First-principles data

AgNaIn2Te4 [I-42m] (on the lattice of AgCuIn2Te4) was studied in M06-HF, where its lowest photon energy hν with α ≥ 10 μm⁻¹ equals 6.185 eV, its optical reflectance for 589 nm light equals 12.31 %, its real refractive index (589 nm) equals 2.081, its Im(ñ) at 589 nm equals 0.000, its real refractive index (193 nm) equals 2.734 and its Im(ñ) at 193 nm equals 0.236.
Measurements on C15H15N3O2 (P-1) at ambient pressure find a volume of 9.46 Å³/atom (120 K, diffraction). triclinic C15H15N3O2 [P-1, no. 2] (at 3 GPa) was studied in vdW-DF2, where its atomic volume equals 8 Å3/atom.
Within MACE-MPA-0 (machine-learned potential), tetragonal ordered HgS0.75Se0.25 [P-4m2, no. 115] is found to have a minimum optical phonon frequency ω_min at the Γ point (imaginary modes negative) of 16.31 cm-1.
tetragonal ordered Mg0.25Hg0.75Te [P-4m2, no. 115] was studied in DFT-PBEsol, where its elastic constant C44 equals 18.18 GPa, its ν_VRH equals 0.354, its longitudinal wave velocity of the polycrystalline aggregate equals 2.888 km/s, its aggregate shear-wave velocity VS equals 1.372 km/s and its Debye temperature from elastic wave velocities equals 141.4 K.
Within rVV10, CF2OS [P21/c] (-2.25% biaxial strain in the (010) plane) is found to have an atomic volume of 15 Å3/atom.
tetragonal manganous bromide (MnBr2) [P4/nbm, no. 125] was studied in hybrid DFT (HSE06), where its CBM effective mass equals 0.43 m₀.
Within MACE-MPA-0 (machine-learned potential), rhombohedral MgAl2SiO6 [R-3, no. 148] is found to have an incompressibility of 199 GPa.
Within DFT (LDA), monoclinic Ca2CdO2I2 [C2/m, no. 12] is found to have a minimum optical phonon frequency ω_min at the Γ point (imaginary modes negative) of 61.97 cm-1.